Computed values

MgGaInO4 (R3m, No. 160)
functional: PET-OMat-S (machine-learned potential)
V/N: 12.1 A^3/atom

CsHgIBr2 (P4/mmm)
functional: PBE
V/N: 39.5 A^3/atom

ordered Ga0.75Al0.25N (Cm, No. 8), +2% (001) biaxial strain
functional: PBE
V/N: 11.8 A^3/atom

Cd3B2Sn3C2 (P-6m2, No. 187), +1.6% (0001) biaxial strain
functional: PBE
V/N: 18.7 A^3/atom

Cr2MgO4 (I4_1/amd, No. 141)
functional: PBEsol
V/N: 10.2 A^3/atom
experiment: volume = 10.31 Å³/atom (diffraction)

SnZrS4 (P-4m2, No. 115)
functional: PBEsol
V/N: 21.0 A^3/atom

ordered Sn0.25Si0.25Ge0.5 (Pmm2, No. 25), -3% (010) biaxial strain
functional: PET-OMAD-S (machine-learned potential)
V/N: 23.9 A^3/atom

BaCaV2O6 (P4/mmm), spins ferromagnetic
functional: PBE
V/N: 11.7 A^3/atom

B2NP (Amm2, No. 38), pressurized to 1 GPa
functional: r²SCAN+D4
V/N: 12.2 A^3/atom

In4AuAg7 (P-6m2, No. 187), pressurized to 8 GPa
functional: SevenNet-l3i5 (machine-learned potential)
V/N: 18.3 A^3/atom

ScGaN2 (R-3m), +3% uniaxial strain along [11-20]
functional: PBEsol
V/N: 10.5 A^3/atom

Co19Nd5B6 (P6/mmm, No. 191)
functional: PBE
V/N: 12.5 A^3/atom
experiment: volume = 12.66 Å³/atom (diffraction)